Computed values

- (101̄0) hexagonal Au5 Ta1 surface [P6̄2m], 17.1 Å thick layer: r²SCAN+SOC (remark: doubtful: it includes the strain energy of another functional's geometry) surface energy 1.40 J/m²
- rhombohedral Cr1 Fe1 Ge1 Ru1 [R3m], neutral Fe antisite on the Cr site (Fe_{Cr}), supercell of 32 atoms: GGA-PBEsol (remark: doubtful: the moment doesn't fit the electron count, so bands are partly filled on this k-mesh) net spin moment of the cell 2.819 μB, largest spin moment on one atom 2.863 μB
- monoclinic In1 S1 Se2 Y1 [Cm]: HSE06+D3 volume 27.7 Å³ per atom
- triclinic ordered BaSbAs₀.₅P₁.₅ [P1]: r²SCAN volume 28.6 Å³ per atom
- (100) tetragonal Ag3 Al1 La1 surface [I4mm], 4.3 Å thick layer: r²SCAN+SOC (remark: doubtful: it includes the strain energy of another functional's geometry) surface energy 1.01 J/m²
- Pb6STe5 [P-3m1], (10-10) surface, 3.9 Å film: r²SCAN electron affinity 4.05 eV
- tetragonal As2 Cu1 Y1 [I4/mmm]: GGA-PBEsol volume 18.1 Å³ per atom [experiment: As2 Cu1 Y1 (P4/nmm): volume 18.67 Å³/atom (293 K, diffraction)]
- (010) monoclinic As2 Ga2 In1 Sb1 surface [Cm], 6.3 Å thick layer: GGA-PBEsol ionization potential 4.89 eV
- (001) tetragonal Bi4 S1 Y5 surface [I4/m], 6.1 Å thick layer: r²SCAN+SOC (remark: doubtful) density of states within about 0.2 eV of the Fermi level 0.362 states/eV per atom
- orthorhombic ordered ScSBr₀.₅I₀.₅ [Pmm2], nanosheet, N = 2 layers: rVV10 hole mass (harmonic mean over directions) 0.361 m_e
- Ga5P3As2 [Cm]: r²SCAN+D3(BJ)-ATM hole mass (harmonic mean over directions) 0.211 m_e
- hexagonal iron diboride (FeB₂) [P6₃/mmc], (101̄0) facet, 7.2 Å thick layer: GGA-PBEsol density of states within about 0.2 eV of the Fermi level 0.360 states/eV per atom, spin polarisation near the Fermi level -26.83 %, largest spin moment on one atom 0.769 μB
- orthorhombic Ge1 Ir2 Pb1 [Pmc2₁]: GGA-PBEsol (remark: doubtful: the cell and its end members may not have kept one structure) energy of mixing from IrGe and IrPb in the Pnma structure 135.9 meV/atom
- (010) orthorhombic ordered Ga₀.₄Al₀.₆P₀.₆Sb₀.₄ surface [Imm2], 10.1 Å thick layer: HSE surface energy 0.81 J/m²
- (001) tetragonal Mg1 Sb1 Zr1 surface [I4/mmm], 22.1 Å thick layer: r²SCAN+SOC density of states within about 0.2 eV of the Fermi level 0.493 states/eV per atom
- tetragonal Ir2 Ta1 Zr1 [P4/mmm]: GGA-PBEsol density of states within about 0.4 eV of the Fermi level 0.751 states/eV per atom
- tetragonal ordered Hg₀.₅Zn₀.₅SnSb₂ [I4̄], In replacing Sn (In_{Sn}) (site 2 of 2), 1 out of 8: GGA-PBEsol substitution energy -0.07 eV
- tetragonal Co1 La1 Sb2 [P4/nmm]: PBEsol+SOC net moment 0.23 μB per atom
- cubic tantalum(II) oxide (TaO) [Pm3̄m], (110) facet, 9.9 Å thick layer: HSE computed band gap 0.00 eV
- Ti2ZrMoC4 [R3m]: PBEsol+DMFT largest lasting moment of a d shell in the paramagnet 0.090 μB, largest instantaneous moment of a d shell 1.730 μB, mass enhancement of the quasiparticles 1.059
- LN-type zinc tin trioxide, Sc replacing Zn (Sc_{Zn}), 1 out of 8: GGA-PBEsol substitution energy -4.28 eV
- tetragonal Cu1 Ga1 Si2 Sr1 [I4̄m2]: r²SCAN+SOC (remark: doubtful: it includes the strain energy of another functional's geometry) energy of formation -0.34 eV per atom
- A15 V₃Pd, Zn replacing vanadium (Zn_{V}), 1 out of 24: HSE12s density of states within about 0.4 eV of the Fermi level 0.740 states/eV per atom
- tetragonal platinum monoboride (PtB) [I4/mmm], (100) facet, 5.7 Å thick layer: HISS+SOC (remark: doubtful: it includes the strain energy of another functional's geometry) surface energy 2.24 J/m²
- trigonal C1 Ge3 Si2 [P3m1]: GFN1-xTB (tight binding) density of states within about 0.4 eV of the Fermi level 0.096 states/eV per atom
- In1 Zn1 Zr2, slab cut parallel to the (100) plane, ~11 Å thick ({110} of the parent tetragonal lattice), outermost In replaced by Sn: optPBE-vdW work function 4.01 eV
- tetragonal Al1 Fe1 Ge1 [P4₂/mmc]: r²SCAN+rVV10 density of states within about 0.4 eV of the Fermi level 0.601 states/eV per atom
- Au2 Ca1 In2, slab cut parallel to the (100) plane, ~9 Å thick, indexed on the ordered crystal's axes: GGA-PBEsol lattice constant a 4.311 Å, lattice constant b 12.47 Å, mean distance to the nearest neighbour 2.799 Å, height between the outermost atoms 7.006 Å
- (110) tetragonal Ag3 Cu7 surface [P4/mmm], 8.0 Å thick layer: HSE (remark: doubtful: it includes the strain energy of another functional's geometry) surface energy 1.10 J/m²
- SrRh6GeAs3 [P-6m2]: v2-sregTM density of states within about 0.4 eV of the Fermi level 0.469 states/eV per atom
- (101) tetragonal Au4 Nb1 surface [I4/mmm], 5.7 Å thick layer: r²SCAN density of states within about 0.2 eV of the Fermi level 0.418 states/eV per atom
- Pt2Cu [I4/mmm], (001) surface, 22.3 Å film: r²SCAN+SOC density of states within about 0.2 eV of the Fermi level 1.088 states/eV per atom